W2F5 (tungsten fluoride) (#74) by r²SCAN (remark: doubtful: a missing or small moment may come from starting with too little spin, or none) → computed band gap 0.00 eV
SnMgSSe (#25) by HSE06 → computed band gap 0.00 eV
Sr2MnFeO6 (strontium manganese iron oxide) (#123) by revPBE → computed band gap 0.00 eV
rock-salt CsBr (Fm-3m) by GW (G₀W₀@PBE) → computed band gap 6.80 eV; vs measured: CsBr (Pm-3m): band gap 7.3 eV
Sn2ZrTiO6 (Amm2) by GW (G₀W₀@PBE) → computed band gap 2.28 eV
Zn4HfSiO8 (#82) by PBE0@PBE → computed band gap 5.06 eV
rutile ferrous fluoride, under uniaxial strain of +2% in the [100] direction, other dimensions fixed by r²SCAN0 → computed band gap 4.62 eV
ordered Sn0.25Ge0.25Si0.5O2 (#6) by mBJ → computed band gap 4.09 eV
ordered Mg0.5Zn0.5S0.75Se0.25 (#1), P1 configuration, 50% heteroatomic pairs by B3LYP → computed band gap 3.62 eV
RbMg2AsSe (#119), biaxially strained by -1.5% in the (001) plane by HSE06 → computed band gap 1.47 eV
ordered ZrSe1.5S0.5 (#8), biaxially strained by +0.5% in the (100) plane by PBE+D3(BJ) → computed band gap 0.19 eV
ordered Si0.5Ge0.5 (#187), biaxially strained by -0.5% in the (10-10) plane by GFN1-xTB (tight binding) → computed band gap 0.18 eV; vs measured: Si0.5Ge0.5 (alloy, amorphous): optical gap 1.45 eV (film, hydrogenated a-Si,Ge:H, about 50 at.% Ge, glow discharge, Tauc plot)
ordered Ge0.1875Si0.8125 (#8) by GGA-PBE → computed band gap 0.50 eV
HfZrSi2O8 (I-4m2), -2.4% uniaxial strain along [100], other dimensions held by HSE06@PBE → computed band gap 7.11 eV
mercuric sulfate (#216), P = 4 GPa by HSE06@PBE → computed band gap 4.13 eV; vs measured: HgSO4 (Pmn21) at ambient pressure: band gap 4.13 eV (298 K, UV-Vis-NIR transmittance)
LiBiHfSnO6 (#216), P = 9 GPa by GLLB-SC → computed band gap 3.75 eV
lithium metaborate (#14) by HSE06@PBE → computed band gap 7.45 eV; vs measured: optical gap 7.56 eV (vacuum-UV transmission cutoff)
WAlN2 (tungsten aluminum nitride) (#156) by HSEsol → computed band gap 0.00 eV
Sr3CdPtO6 (R-3c), on the lattice of Sr3MgPtO6 by HSE06@PBE → computed band gap 3.86 eV
AlPO4 (I-4) by LDA → computed band gap 5.68 eV; vs measured: AlPO4 (phase not stated): optical gap 8.1 eV
MgZnSiO4 (#74), biaxially strained by -1.6% in the (001) plane by GGA-PBEsol → computed band gap 2.78 eV
ZnSnSSe (Amm2), at 6 GPa by GGA-PBEsol → computed band gap 0.00 eV
Cd2PCl (R3m), +1.6% biaxial strain in the (0001) plane by GGA-PBE → computed band gap 0.00 eV
MnCoNi2 (Pmmm), +1% uniaxial strain along [100], other dimensions held by GGA-PBEsol → computed band gap 0.00 eV